Crystal; Space group; Method; Theoretical least direct gap [eV]; experiment
orthorhombic K4Nb2S11; Pca21; r2SCAN+D3; 1.64; -
tetragonal RbPb2Br5; I4/mcm; HSE06+D3; 3.92; optical gap 3.51 eV (tetragonal layered, powder, optical absorption spectroscopy)
monoclinic BaSnS2; P21/c; HSE; 2.32; band gap 2.4 eV (monoclinic)
Cs2AgInCl6 double perovskite; Fm-3m; r2SCANh; 2.42; -